{"compound": "manganese selenide", "space_group": "#164", "method": "TPSSh", "computed smallest valence-to-conduction band gap at the same k-point [eV]": 2.415, "largest atomic spin magnetic moment [μ_B]": 4.305, "median energy of optical excitations [eV]": 5.904, "measured": "MnSe (F-43m): band gap 3.4 eV (film)"}
{"compound": "Mg-Nb-Ir compound Mg3NbIr4", "space_group": "#141", "method": "PET-OMat-S (machine-learned potential)", "polycrystalline shear wave velocity [km/s]": 2.609, "θD^el [K]": 347.8}
{"compound": "Ta-Ir-Al compound TaIr3Al2", "space_group": "#123", "system": "at 5 GPa", "method": "r2SCAN", "volume per atom [A^3/atom]": 13.9}
{"compound": "ZnLi2GeSe4", "space_group": "#31", "method": "PBEsol", "directional harmonic mean hole mass ⟨1/mh*⟩⁻¹ [m0]": 0.523}
{"compound": "Nb-Co-Al compound Nb2Co3Al", "space_group": "#123", "system": "+1.5% biaxial strain in the (110) plane", "method": "MACE-MPA-0 (machine-learned potential)", "total energy per atom referenced to zero strain [meV per atom]": 5.484, "⟨σ∥⟩ (tension positive) [GPa]": 4.190}
{"compound": "Lu-Mg-La compound LuMg2La", "space_group": "#225", "method": "SOGGA", "computed electronic band gap [eV]": 0.00}
{"compound": "Nb-Cr-Mn compound Nb2CrMn", "space_group": "#225", "method": "AM05", "second-order elastic constant C44 [GPa]": 62.34, "Poisson's ratio (Voigt–Reuss–Hill average)": 0.331, "polycrystalline longitudinal elastic wave velocity vl [km/s]": 6.339, "polycrystalline shear wave velocity [km/s]": 3.184, "θD^el [K]": 440.7}
{"compound": "Si8Ge3C3Sn2", "space_group": "#6", "method": "HSE06", "density of states within about 0.4 eV of the Fermi energy [states/eV per atom]": 0.065}
{"compound": "NiAgCuAl", "space_group": "Pmmm", "method": "EAM (force field)", "remark": "doubtful: it relaxed to a cell whose proportions differ from the given one's by over 8%", "bulk modulus [GPa]": 119}
{"compound": "CO2", "space_group": "Pa-3", "system": "-1.5% uniaxial strain along [110]", "method": "HSE06+D3", "remark": "doubtful", "directional harmonic mean hole mass ⟨1/mh*⟩⁻¹ [m0]": 4.951}
{"compound": "Hf2N2Se", "space_group": "#164", "method": "vdW-DF3-opt1", "volume per atom [A^3/atom]": 14.8}
{"compound": "Li2MgGeS4", "space_group": "#121", "system": "on the lattice of MgLi2SnS4", "method": "PBEsol", "second-order elastic constant C13 [GPa]": 22.73, "second-order elastic constant C33 [GPa]": 40.61, "second-order elastic constant C44 [GPa]": 21.23, "Poisson's ratio (Voigt–Reuss–Hill average)": 0.269, "polycrystalline longitudinal elastic wave velocity vl [km/s]": 4.971, "polycrystalline shear wave velocity [km/s]": 2.794}
{"compound": "Mn-Co-Fe-Ni compound MnCoFe2Ni2", "space_group": "#10", "method": "PBEsol", "remark": "without LO-TO splitting", "maximum zone-center phonon frequency (no LO-TO splitting) [cm-1]": 309}
{"compound": "Ta5Sb (tantalum antimonide)", "space_group": "#65", "method": "SevenNet-l3i5 (machine-learned potential)", "remark": "doubtful: it relaxed to a cell whose proportions differ from the given one's by over 8%", "ΔEf [eV/atom]": 0.01}
{"compound": "LaMnSbO6", "space_group": "P312", "system": "-2% biaxial strain in the (0001) plane", "method": "PBEsol", "net magnetization [Bohr magnetons per atom]": 0.33}
{"compound": "ScAl2Ga6", "space_group": "P6/mmm", "method": "r²SCAN-L", "ΔEf [eV/atom]": -0.03}